Experimentally, WSSe (P3m1) has an optical gap of 1.89 eV (film, 1 layer, 4 K, reflectance contrast and photoluminescence). According to HSE, a 2D sheet of 2H-WSSe [P6_3mc, hexagonal] (1 monolayer) has a calculated band gap of 2.19 eV.